According to HSE06, half-Heusler GePtTi has an a-axis length of 5.930 Å, a D_calc of 10.05 g/cc, a mean nearest-neighbor separation of 2.568 Å, a minimum first-shell coordination distance d_min of Pt of 2.568 Å and a longest Pt bond length in the first coordination shell of 2.568 Å. Experimentally, GePtTi (F-43m) has a = 5.935 Å (powder, diffraction).

According to HSE06+D3, C₅H₉NO₆S in P1̄ has an a-axis length of 5.650 Å, a length of lattice vector b of 8.931 Å, a c-axis lattice parameter of 9.620 Å, a D_calc of 1.643 g/cc, a mean nearest-neighbor separation of 1.135 Å and a minimum first-shell coordination distance d_min of H of 1.016 Å. In the lab, it shows a = 5.666, b = 9.015, c = 9.775 Å (295 K, X-ray diffraction, on the paper's own axes).

According to r²SCAN, Al₁₂CoPt₃ in P4/mmm (-1.5% equibiaxial strain in (001)) has an a-axis length of 3.802 Å, a c-axis lattice parameter of 15.60 Å, a D_calc of 7.127 g/cc, a mean nearest-neighbor separation of 2.669 Å, a minimum first-shell coordination distance d_min of Pt of 2.689 Å and a longest Pt bond length in the first coordination shell of 2.796 Å.

At the r2SCAN+rVV10 level, MoO₂Si in P3m1 (at 4 GPa) shows an a-axis length of 2.718 Å, a c-axis lattice parameter of 6.921 Å, a D_calc of 5.852 g/cc, a mean nearest-neighbor separation of 1.884 Å, a minimum first-shell coordination distance d_min of Si of 1.717 Å and a longest Si bond length in the first coordination shell of 1.717 Å.

According to r²SCAN, Zr4SnC2Sb in P-6m2 (at 9 GPa) has an a-axis length of 3.343 Å, a c-axis lattice parameter of 14.10 Å, a D_calc of 7.657 g/cc, a mean nearest-neighbor separation of 2.467 Å, a minimum first-shell coordination distance d_min of C of 2.290 Å and a longest C bond length in the first coordination shell of 2.294 Å.

According to PBEsol, Ga₂In₂P₃Sb in Cm has an a-axis length of 13.76 Å, a length of lattice vector b of 4.094 Å, a c-axis lattice parameter of 7.144 Å, a D_calc of 4.892 g/cc, a mean nearest-neighbor separation of 2.470 Å and a lattice angle β of the conventional cell of 99.87 °.

At the PBEsol level, Al₄CoIr₅ in P4/mmm (+0.5% equibiaxial strain in (001)) shows an a-axis length of 2.986 Å, a c-axis lattice parameter of 14.89 Å, a D_calc of 14.11 g/cc, a mean nearest-neighbor separation of 2.565 Å, a minimum first-shell coordination distance d_min of Al of 2.546 Å and a longest Al bond length in the first coordination shell of 3.025 Å.

At the r²SCAN level, Al₅Co₄Mo in P4/mmm shows an a-axis length of 2.820 Å, a c-axis lattice parameter of 15.11 Å, a D_calc of 6.450 g/cc, a mean nearest-neighbor separation of 2.468 Å, a minimum first-shell coordination distance d_min of Co of 2.423 Å and a longest Co bond length in the first coordination shell of 2.453 Å.